{"compound": "Al₃Pt₂", "space_group": "P3̄m1, #164", "system": "-3% biaxial strain parallel to (0001)", "method": "DFT (PBEsol)", "remark": "doubtful", "Drude plasma energy (along c) [eV]": 4.423}
{"compound": "PtRhCu2", "space_group": "I-4m2", "system": "on the lattice of PtAgCu2", "method": "DFT (PBEsol)", "Drude plasma energy (along c) [eV]": 3.398, "resistivity times mean free path, ρλ (mean over directions) [10⁻¹⁶ Ω m²]": 12.10, "resistivity times mean free path, ρλ (in the basal plane) [10⁻¹⁶ Ω m²]": 11.43, "resistivity times mean free path, ρλ (along c) [10⁻¹⁶ Ω m²]": 13.70}
{"compound": "N₂NbV", "space_group": "P6̄m2, #187", "method": "DFT (PBEsol)", "remark": "doubtful", "Drude plasma energy (along c) [eV]": 1.294}
{"compound": "MoRu", "space_group": "P3̄m1, #164", "method": "r2SCAN meta-GGA", "remark": "doubtful", "Drude plasma energy (along c) [eV]": 5.069, "resistivity times mean free path, ρλ (along c) [10⁻¹⁶ Ω m²]": 11.23}
{"compound": "AlCoNiTa", "space_group": "P4mm, #99", "system": "keeping the TaRuNiAl lattice", "method": "DFT (PBEsol)", "remark": "doubtful", "Drude plasma energy (along c) [eV]": 4.532}
{"compound": "tantalum trialuminide", "space_group": "I4/mmm, #139", "system": "keeping the HfAl₃ lattice", "method": "DFT (PBEsol)", "remark": "doubtful", "Drude plasma energy (along c) [eV]": 2.212}
{"compound": "WC-type niobium nitride", "space_group": "P6̄m2, #187", "system": "under 4.5 GPa pressure", "experimental value": "NbN (Fm-3m): plasma energy 9.15 eV (film, Drude-Lorentz fit to a published dielectric function)", "method": "DFT (PBEsol)", "remark": "doubtful", "Drude plasma energy (along c) [eV]": 1.454}
{"compound": "N₂TiW", "space_group": "P6̄m2, #187", "method": "r2SCAN meta-GGA", "remark": "doubtful", "Drude plasma energy (along c) [eV]": 1.167}
{"compound": "rock-salt zirconium carbide", "space_group": "Fm3̄m, #225", "system": "+0.75% biaxial strain parallel to (001)", "method": "r2SCAN meta-GGA", "remark": "doubtful", "Drude plasma energy (along c) [eV]": 3.173}
{"compound": "LiTe₂Ti", "space_group": "P3̄m1, #164", "method": "DFT (PBEsol)", "Drude plasma energy (along c) [eV]": 1.581, "resistivity times mean free path, ρλ (mean over directions) [10⁻¹⁶ Ω m²]": 21.55, "resistivity times mean free path, ρλ (in the basal plane) [10⁻¹⁶ Ω m²]": 16.17, "resistivity times mean free path, ρλ (along c) [10⁻¹⁶ Ω m²]": 64.62}
{"compound": "AgAl₄", "space_group": "I4/mmm, #139", "system": "keeping the CuAl₄ lattice", "method": "DFT (PBEsol)", "remark": "doubtful", "Drude plasma energy (along c) [eV]": 7.139, "resistivity times mean free path, ρλ (along c) [10⁻¹⁶ Ω m²]": 10.43}
{"compound": "NbSi₄Ta", "space_group": "P4/mmm, #123", "method": "DFT (PBEsol)", "remark": "doubtful", "Drude plasma energy (along c) [eV]": 4.719}
{"compound": "beta-tin", "system": "+3% biaxial strain parallel to (001)", "method": "DFT (PBE)", "Drude plasma energy (along c) [eV]": 8.166, "resistivity times mean free path, ρλ (mean over directions) [10⁻¹⁶ Ω m²]": 8.331, "resistivity times mean free path, ρλ (in the basal plane) [10⁻¹⁶ Ω m²]": 7.820, "resistivity times mean free path, ρλ (along c) [10⁻¹⁶ Ω m²]": 9.585}
{"compound": "GaLi", "space_group": "Fd3̄m, #227", "system": "-1% biaxial strain parallel to (001)", "method": "DFT (PBEsol)", "Drude plasma energy (along c) [eV]": 3.159, "resistivity times mean free path, ρλ (mean over directions) [10⁻¹⁶ Ω m²]": 41.08, "resistivity times mean free path, ρλ (in the basal plane) [10⁻¹⁶ Ω m²]": 45.92, "resistivity times mean free path, ρλ (along c) [10⁻¹⁶ Ω m²]": 33.93, "energy relative to the unstrained cell [meV/atom]": 0.529, "mean in-plane stress, positive in tension [GPa]": -0.691}
{"compound": "CN₂Nb₂Ta", "space_group": "P6̄m2, #187", "method": "DFT (PBEsol)", "remark": "doubtful", "Drude plasma energy (along c) [eV]": 1.828}
{"compound": "C₂VW", "space_group": "P6̄m2, #187", "method": "DFT (PBEsol)", "Drude plasma energy (along c) [eV]": 7.589, "resistivity times mean free path, ρλ (mean over directions) [10⁻¹⁶ Ω m²]": 8.264, "resistivity times mean free path, ρλ (in the basal plane) [10⁻¹⁶ Ω m²]": 14.11, "resistivity times mean free path, ρλ (along c) [10⁻¹⁶ Ω m²]": 4.520, "Poisson's ratio (Hill average)": 0.342, "longitudinal speed of sound in a polycrystal [km/s]": 6.661}
{"compound": "AlMgSi", "space_group": "P4/nmm, #129", "system": "keeping the NaAlSi lattice", "method": "DFT (PBEsol)", "remark": "doubtful", "Drude plasma energy (along c) [eV]": 5.402}
{"compound": "cobalt aluminide", "space_group": "P4/mmm, #123", "system": "keeping the TaAl lattice", "method": "DFT (PBE)", "Drude plasma energy (along c) [eV]": 5.678, "resistivity times mean free path, ρλ (mean over directions) [10⁻¹⁶ Ω m²]": 7.453, "resistivity times mean free path, ρλ (in the basal plane) [10⁻¹⁶ Ω m²]": 7.530, "resistivity times mean free path, ρλ (along c) [10⁻¹⁶ Ω m²]": 7.304}
{"compound": "CN₂Nb₂V", "space_group": "P6̄m2, #187", "method": "r2SCAN meta-GGA", "remark": "doubtful", "Drude plasma energy (along c) [eV]": 1.614}
{"compound": "A7 antimony", "system": "-2% biaxial strain parallel to (0001)", "method": "DFT (PBEsol)", "Drude plasma energy (along c) [eV]": 2.887, "resistivity times mean free path, ρλ (along c) [10⁻¹⁶ Ω m²]": 40.51, "energy relative to the unstrained cell [meV/atom]": 7.260, "mean in-plane stress, positive in tension [GPa]": -1.667, "mean Fermi velocity [10⁵ m/s]": 6.233}
{"compound": "Cu₂TaTi", "space_group": "P4/mmm, #123", "system": "keeping the TiTaRu₂ lattice", "method": "DFT (PBEsol)", "Drude plasma energy (along c) [eV]": 3.445, "resistivity times mean free path, ρλ (mean over directions) [10⁻¹⁶ Ω m²]": 11.10, "resistivity times mean free path, ρλ (in the basal plane) [10⁻¹⁶ Ω m²]": 10.12, "resistivity times mean free path, ρλ (along c) [10⁻¹⁶ Ω m²]": 13.75}
{"compound": "Al₂Ge₂Sr", "space_group": "P3̄m1, #164", "system": "keeping the CaAl₂Ge₂ lattice", "method": "DFT (PBEsol)", "remark": "doubtful", "Drude plasma energy (along c) [eV]": 1.714, "resistivity times mean free path, ρλ (along c) [10⁻¹⁶ Ω m²]": 76.08}
{"compound": "TaW2CN2", "space_group": "P-6m2", "system": "on the lattice of TaNb2CN2", "method": "DFT (PBEsol)", "remark": "doubtful", "Drude plasma energy (along c) [eV]": 4.319, "resistivity times mean free path, ρλ (along c) [10⁻¹⁶ Ω m²]": 13.43}
{"compound": "IrAu", "space_group": "P-6m2", "method": "BLYP", "Drude plasma energy (along c) [eV]": 6.078, "resistivity times mean free path, ρλ (mean over directions) [10⁻¹⁶ Ω m²]": 6.473, "resistivity times mean free path, ρλ (in the basal plane) [10⁻¹⁶ Ω m²]": 7.010, "resistivity times mean free path, ρλ (along c) [10⁻¹⁶ Ω m²]": 5.614}